First-principles data

* Ba<sub>2</sub>ScNbO<sub>6</sub> (space group #25): HSE06 calculated energy band gap 2.32 eV
* ordered Ba<sub>0.5</sub>Sr<sub>0.5</sub>PtO<sub>3</sub> (space group #187), at 2.5 GPa: HSE03 calculated energy band gap 3.09 eV
* TiNiCu<sub>2</sub>Al<sub>8</sub> (space group #89), +2.4% biaxial strain in the (110) plane, other dimensions held: PBEsol calculated energy band gap 0.00 eV
* Cu2Sb-type manganese aluminum germanide (space group #129): PBEsol calculated energy band gap 0.00 eV; vs lab value: band gap 0 eV (metallic, no gap)